KCrO2(AsO4) (space group P-1), ISPIN = 1 / r2SCAN+U / formation energy from the elements -1.6 eV per atom
BaLa2ZnS5 (space group I4/mcm) / GGA-PBE / mean atomic volume 24 A^3/atom [measured: volume = 24.20 Å³/atom (diffraction)]
NaRuIrO6 (space group P2_1/m) / r²SCAN / maximum local magnetic moment 1.06 μB / saturation magnetic polarisation J_s 0.00 T / magnitude of the spin polarization at the Fermi level 0.0 % / energy of the lowest non-ferromagnetic order relative to the ferromagnetic state -49 meV per magnetic atom
RbAsF6 (space group R-3) / diffusion Monte Carlo on cohesion (with LDA's fixed nodes) / diffusion Monte Carlo cohesive energy 3.82 eV per atom